First-principles data

1. Ca1 Co2 Sn7 in I4/mmm, no. 139: r²SCAN density of states within about 0.2 eV of the Fermi energy 0.389 states/eV per atom
2. Au1 Cu2 Ga1 Lu4 in R-3m, no. 166: HSEsol density of states within about 0.2 eV of the Fermi energy 0.530 states/eV per atom
3. C3 In2 N6 in C2/m, no. 12: r²SCAN GH 35.28 GPa, Young's modulus E in the Hill approximation 94.90 GPa, Voigt-Reuss-Hill Poisson ratio ν_VRH 0.345, longitudinal wave velocity of the polycrystalline aggregate 5.727 km s⁻¹, polycrystalline shear wave velocity 2.785 km s⁻¹
4. Cu1 Ir4 Ni1 W2 in P4/nmm, no. 129: MGGAC density of states within about 0.4 eV of the Fermi energy 0.597 states/eV per atom
5. Cr1 Fe3 Ti4 in P4/mmm, no. 123: r²SCAN-L density of states within about 0.2 eV of the Fermi energy 0.658 states/eV per atom
6. Cd6 S5 Te1 in R3, no. 146, -0.5% uniaxial strain along [1-100]: HSE electron effective mass 0.16 m_e
7. Nb in Pm-3n: SCAN+rVV10 theoretical energy band gap 0.00 eV [expt.: Nb (Im-3m): band gap 0 eV (a metal, no gap)]
8. Pt4Zn3Al in I4/mmm: HSE ΔEf -0.86 eV/atom
9. La4 Pt1 S2 Se1 in Imma, no. 74, Imma order with 46% unlike pairs: PET-MAD-S 1.6 (machine-learned potential) energy relative to the P2/m ordering 0.429 meV per atom
10. C5 N1 Ti6 in C2/m, no. 12: r²SCAN average distance from the N site to its 6 nearest neighbors 2.157 Å
11. Fe1 Ir1 Ni1 Ta1 in Pmmm, no. 47: DFT-LDA ΔEf -0.42 eV/atom
12. Nb5 Ru1 in Cmmm, no. 65, +3% shear strain between [001] and [100]: SevenNet-l3i5 (machine-learned potential) E_strain 1.076 meV per atom, σ_shear 0.658 GPa
13. CaB2S4 in I4/m: PET-MAD-S 1.6 (machine-learned potential) C44 8.55 GPa, Voigt-Reuss-Hill Poisson ratio ν_VRH 0.271
14. RuNi2Si2 in I4/mmm: PBEsol+SOC theoretical energy band gap 0.00 eV
15. Cd2 Pt1 Y1 in Cmcm, no. 63: r²SCAN density of states within about 0.2 eV of the Fermi energy 0.416 states/eV per atom
16. Na1 S1 Se1 Y1 in R3m, no. 160: SevenNet-0 (machine-learned potential) average volume per atom 24.5 A^3/atom
17. Pt3 V1 in P63/mmc, no. 194: GGA-PBEsol average volume per atom 14.4 A^3/atom [expt.: Pt3 V1 (Pm-3m): volume 14.49 Å³/atom (diffraction)]
18. Ge5 Se1 Sn1 Te5 in Cm, no. 8, -3% uniaxial strain along [001]: HSE theoretical energy band gap 0.38 eV
19. C29H23OP in Cc, no. 9, at 2 GPa: PET-OMAD-S+D3(BJ) (machine-learned potential) (remark: without LO-TO splitting) ω_max(Γ) 3170 cm^-1
20. anatase-type stannic oxide: HSE average volume per atom 13.6 A^3/atom [expt.: SnO2 (P42/mnm): volume 11.92 Å³/atom (diffraction)]
21. K2 N6 Ta1 Zr1 in P4/mmm, no. 123, P4/mmm order with 67% unlike pairs: rMS-RPBEl density of states within about 0.4 eV of the Fermi energy 1.004 states/eV per atom
22. Hg2 Pb3 S4 Se1 in I-4m2, no. 119: GGA-PBEsol ΔEf -0.22 eV/atom
23. indium monosulfide, 2D sheet: HSE06@PBE theoretical energy band gap 2.56 eV
24. Ru3 Zn1 Zr8 in P4/mmm, no. 123: DFT-LDA density of states within about 0.4 eV of the Fermi energy 0.864 states/eV per atom
25. Fe1 Pt4 Zn1 in P4/mmm, no. 123, -4.5% biaxial strain in the (001) plane: PBEsol+SOC net spin moment 0.54 μ_B/atom
26. gallium(II) sulfide in R-3m, no. 166, -1% biaxial strain in the (10-10) plane: r²SCAN+D3(BJ) average volume per atom 21.1 A^3/atom [expt.: unstrained GaS (P63/mmc): volume 21.57 Å³/atom (diffraction)]
27. TaNi3Si5 in Imm2: MS-PBEl (remark: doubtful: it includes the strain energy of another functional's geometry) ΔEf -0.25 eV/atom
28. Hg2 Pb1 S6 Zn3 in P1, no. 1, on the lattice of Zn3CdHg2S6: HSE bulk elastic modulus 75 GPa
29. Mo3 S2 Se2 Te2 in Cm, no. 8, at 1.5 GPa: r²SCAN+rVV10 average volume per atom 20.6 A^3/atom
30. Mn1 Ni2 Rh1 Se8 in C2/m, no. 12, at 1 GPa: HSE (remark: not the ground state) density of states within about 0.4 eV of the Fermi energy 0.250 states/eV per atom, spin polarisation of the electronic states near the Fermi level 37.95 %, maximum spin magnetic moment on a single atom 3.658 μ_B
31. B2 Ca2 O7 Si1 in P-421m, no. 113, +1% uniaxial strain along [100]: DFT-LDA electron effective mass 0.59 m_e
32. HfRhP in Pnma: DFT-LDA (remark: doubtful: it includes the strain energy of another functional's geometry) ΔEf -1.34 eV/atom